DFT results

Task: estimate the r2SCAN result for Ba₃In₂O₆ (barium indium oxide) (I4/mmm).
Answer: volume 17.4 Å³ per atom
In experiments on it, the volume is 17.33 Å³/atom (diffraction).

Task: estimate the r2SCAN result for Lu3Pt4 (R-3).
Answer: volume 19.3 Å³ per atom

Q: What does r2SCAN give for Hf4BN3 (C2/m)?
A: The volume is 12.2 Å³ per atom.

Q: What does r2SCAN give for intermetallic Rb₃Tl₃Bi₂ (Cmcm)?
A: The volume is 45.0 Å³ per atom.

Q: What does r2SCAN+rVV10 give for GeS (Cmc21)?
A: The volume is 21.4 Å³ per atom.
As measured, GeS (Pnma) has a volume of 20.54 Å³/atom (diffraction).

Q: What does r2SCAN give for shandite Rh₃Tl₂S₂?
A: The volume is 18.9 Å³ per atom.

Q: What does r2SCAN+rVV10 give for TlHfSe₂ (thallium hafnium selenide) (R3̄m)?
A: The volume is 26.0 Å³ per atom.

Task: estimate the r2SCAN result for GaOsO4 (I41md).
Answer: volume 10.5 Å³ per atom

Q: What does HSE06 give for Sn₃WO₆ (tin tungsten oxide) (R3̄)?
A: The volume is 15.0 Å³ per atom.

Q: What does r2SCAN give for Ba3Zn2Ge2 (Immm)?
A: The volume is 31.0 Å³ per atom.

Task: estimate the r2SCAN+rVV10 result for HfTiCN (R3m).
Answer: volume 10.9 Å³ per atom

Task: estimate the r2SCAN result for Sn3GeO8 (P3221).
Answer: volume 15.8 Å³ per atom